Ta2AsP in P-6m2, (11-20) surface, 8.3 Å film by r2SCAN+SOC → electronic DOS in a window of about ±0.2 eV centered on the Fermi energy 0.378 states/eV per atom
rhombohedral Sr$_{5}$Al$_{9}$ in R$\bar{3}$m, #166, Vac$_{Al}$ (q = 0) (3-fold site), supercell of 28 atoms, under strontium-rich conditions by GGA-PBE → defect formation energy 0.86 eV
InGaAlP3 in Imm2, (010) surface, 4.0 Å film by BLYP+D3 → E$_{vac}$ − E$_{VBM}$ 5.04 eV
rhombohedral ordered Ga$_{0.5}$Al$_{1.5}$O$_{3}$ in R3, #146, N$_{O}$ (site 1 of 2), on 1 of 24 sublattice sites by GGA-PBEsol → substitution energy 5.42 eV
FeB-type HfSi in Pnma, neutral Si vacancy, 32-atom cell by GGA-PBE → electronic DOS in a window of about ±0.4 eV centered on the Fermi energy 0.414 states/eV per atom
orthorhombic MgGeN$_{2}$ (100) surface in Pna2$_{1}$, #33, 8.3 Å thick film by PW91 → calculated electronic band gap 1.38 eV [lab value: MgGeN2 (Pna21): band gap = 4.28 eV (film, optical transmittance)]
rhombohedral K$_{4}$ZnP$_{2}$ in R$\bar{3}$m, #166, Se$_{P}$, on 1 of 8 sublattice sites by HSE06 → calculated maximum bandgap in the neighbourhood of the Fermi energy 1.075 eV, calculated energy gap between occupied and unoccupied states 0.000 eV, maximum site-projected spin moment 0.017 μB
WSnTeSe3 in C2/m by r²SCAN → electronic DOS in a window of about ±0.4 eV centered on the Fermi energy 0.422 states/eV per atom
trigonal Pb$_{3}$S$_{2}$Se in P$\bar{3}$m1, #164, Vac$_{S}$ (q = 0) (site 2 of 2), 36-atom host supercell by GGA-PBEsol → calculated energy gap between occupied and unoccupied states 0.133 eV
MnP-type CrP (010) surface, 9.1 Å thick film by GGA-PBEsol (remark: doubtful) → electronic DOS in a window of about ±0.2 eV centered on the Fermi energy 0.908 states/eV per atom
orthorhombic Mn$_{2}$CoNiP$_{2}$ (100) surface in Pmn2$_{1}$, #31, 5.1 Å thick film by GGA-PBEsol → electronic DOS in a window of about ±0.2 eV centered on the Fermi energy 0.726 states/eV per atom, electron spin polarization in an energy window around E$_{F}$ -10.62 %, maximum site-projected spin moment 3.189 μB
ScAl3O6 in R3, Ge substituting for Sc, 1 in 4 by PBE+U → cell spin magnetic moment 1 μB, maximum site-projected spin moment 0.258 μB
MgZnO2 in R-3m, (10-10) surface, 4.4 Å film by HSE06@PBE → E$_{vac}$ − E$_{VBM}$ 5.65 eV
rhombohedral CSi$_{7}$ in R3, #146, Al$_{Si}$ (site 2 of 3), on 1 of 28 sublattice sites by RPBE (remark: doubtful: it includes the strain energy of another functional's geometry) → substitution energy 0.50 eV
L12 Ni3Pt in Pm-3m by GGA-PBE → net magnetic moment μ 0.63 μB/atom [lab value: saturation moment per atom = 0.415 μB (Cu3Au type, 0 K, ordered state)]
NiAl2 in I4/mmm, neutral C interstitial, 27-atom cell, Ni-rich by LDA (remark: doubtful: it includes the strain energy of another functional's geometry) → defect formation energy 3.33 eV
rhombohedral ordered In$_{0.5}$Al$_{0.5}$P$_{0.5}$Sb$_{0.5}$ (11$\bar{2}$0) surface in R3m, #160, 4.3 Å thick film by HSE06@PBE → CBM depth below vacuum 3.38 eV
orthorhombic Sc$_{2}$ZrAs$_{2}$Se$_{2}$ in Pmmm, #47, Se$_{As}$ (q = 0) (4-fold site), 28-atom host supercell by LDA → average outward breathing displacement of the defect's nearest neighbours 0.015 Å, largest displacement magnitude among host-lattice atoms 0.029 Å
monoclinic HfSi$_{2}$N$_{4}$ in Cc, #9, C$_{N}$ (site 1 of 4), on 1 of 16 sublattice sites by HSE06@PBE (remark: doubtful) → calculated maximum bandgap in the neighbourhood of the Fermi energy 1.611 eV, cell spin magnetic moment 1 μB
trigonal TiSeTe in P3m1, #156, 2D form, 3-layer stack by PBE+rVV10L (remark: doubtful) → workfunction 4.80 eV
alpha-cristobalite SiO$_{2}$ (001) surface in P4$_{1}$2$_{1}$2, #92, 21.1 Å thick film by GGA-PBEsol → calculated smallest direct gap 3.860 eV [lab value: bulk SiO2 (P42/mnm): optical gap = 8.75 eV (single crystal, 290 K, optical absorption threshold)]
ZrVN2 in P-3m1, neutral C interstitial, under -4.5% of biaxial strain in the (0001) plane (on the ordered crystal's own axes), 36-atom cell by GGA-PBEsol → largest displacement magnitude among host-lattice atoms 0.187 Å
Mg5Al2 in C2/m by PET-MAD-S 1.6 (machine-learned potential) → elastic-constant Debye temperature T$_{D}$ 425.2 K
trigonal LuY$_{2}$Ni$_{3}$Sb$_{3}$ (11$\bar{2}$0) surface in P3m1, #156, 4.5 Å thick film by GGA-PBE → mean nearest-neighbour distance 2.544 Å, geometric slab thickness excluding atomic radii 2.355 Å, minimum distance between any two atoms 2.449 Å